DFT results

With DFT (PBE), we obtain for GaInY6N8 (C2/m, monoclinic) a volume of 13.9 Å3/atom.

Calculations on ZnSnS2 (P4/mmm, tetragonal) with DFT (PBEsol) (remark: doubtful) yield a Fermi-surface average of vF of 7.853 10⁵ m/s.

With DFT (PBEsol), we obtain for SnTiBa2O6 (P4/mmm, tetragonal) (+2% uniaxial strain along [100]) a c lattice constant of 4.051 Å, a theoretical density of 6.595 g/cc, an average nearest-neighbour interatomic distance of 2.172 Å, a minimum first-shell distance around Ba of 2.855 Å, a longest Ba–neighbour distance in the first coordination sphere of 2.923 Å and an average strain perpendicular to the loading direction of -0.448 %.

Calculations on Nb3P (I-42m, tetragonal) (at 5 GPa) with PET-OMat-S (machine-learned potential) yield a volume of 16.3 Å3/atom.

With r2SCAN meta-GGA, we obtain for In2Sb2PAs3 (Pmm2, orthorhombic) (+2.25% shear strain between [010] and [001]) a calculated band gap of 0.00 eV.

With AM05, we obtain for L12 Cu3Au (Pm-3m) a volume of 12.8 Å3/atom. Measurements on it find a volume of 13.08 Å³/atom (diffraction).

With PBE+U, we obtain for Mn2TiNaF10 (Fdd2, orthorhombic) an enthalpy of formation of -3.20 eV/atom.

With DFT (PBEsol), we obtain for D023 zirconium trialuminide (at 2.5 GPa) a mean density of states in a window of roughly ±0.2 eV centred on EF of 0.269 states/eV per atom.